LiAg2Si [Fm-3m, cubic] by HSE06 -> average volume per atom 15.3 Å^3/atom
MgZnO2 [P-6m2] by PBEsol+D3(BJ) -> calculated direct gap E_g,dir 1.995 eV; vs measured: MgZnO2 (alloy, P63mc): band gap = 4.5 eV (film)
Rb2VI3F [Immm, orthorhombic], using the K2VI3F cell parameters by PBEsol -> electronic density of states near the Fermi level (within about 0.2 eV) 0.382 states/eV per atom, degree of spin polarisation around E_F 100 %, largest local magnetic moment (spin contribution) 2.284 μB
Mg3Zn2O5 [R-3m, rhombohedral], under 4 GPa by GW (G0W0 from r2SCAN) -> calculated direct gap E_g,dir 5.507 eV
Mg2ScPd3 [P4/mmm, tetragonal] by PET-OMAD-S (machine-learned potential) -> bulk modulus K 100 GPa
Ge2STe [Cm, monoclinic], (100) biaxial strain, ε = +1.5% by PBEsol -> d_max from Ge to its first coordination shell 3.155 Å, relative change in the (100) interplanar spacing -1.643 %
NaBaAgSnSe4 [I-4, tetragonal] by SevenNet-0 (machine-learned potential) -> polycrystalline shear modulus in the Voigt-Reuss-Hill approximation 6.06 GPa, aggregate Young's modulus Y (VRH) 16.90 GPa, c11 46.94 GPa, c12 24.80 GPa, c13 18.44 GPa, c33 31.90 GPa
LiLaTe2 [R-3m, rhombohedral] by r2SCAN -> m_h* (harmonic average over directions) 0.708 m0
W2OF8 [C2/m, monoclinic], (001) biaxial strain, ε = +3.6% by r2SCAN+rVV10 -> calculated energy gap 0.21 eV
Cd2Zn5Te7 [R3m, rhombohedral] by PBE0 -> calculated direct gap E_g,dir 2.395 eV
MgY2SiO6 [I4/m] by r2SCAN+D3(BJ)-ATM (remark: doubtful) -> m_h* (harmonic average over directions) 2.345 m0
Cr2Ir [Cmcm, orthorhombic] by WC -> electronic density of states near the Fermi level (within about 0.2 eV) 1.188 states/eV per atom
Ca2TeF2 [Fmmm, orthorhombic] by r2SCAN+D3(BJ) -> mean electronic dielectric constant ε_∞ 4.584, directionally averaged long-wavelength refractive index 2.141
InGa3AsBi3 [R3m] by PET-OMAD-S (machine-learned potential) (remark: without LO-TO splitting) -> highest optical phonon frequency at Γ 230 cm-1
Fe3GaAl2 [P4/mmm, tetragonal], (001) biaxial strain, ε = -2.4% by PBEsol+DMFT -> largest persistent d-electron local moment in the paramagnet 0.644 μB, maximum equal-time d-shell moment 1.764 μB, quasiparticle mass renormalization 1.775
BaCoNiAs2 [I-4m2] by LAK -> magnetic moment per atom 0.39 Bohr magnetons per atom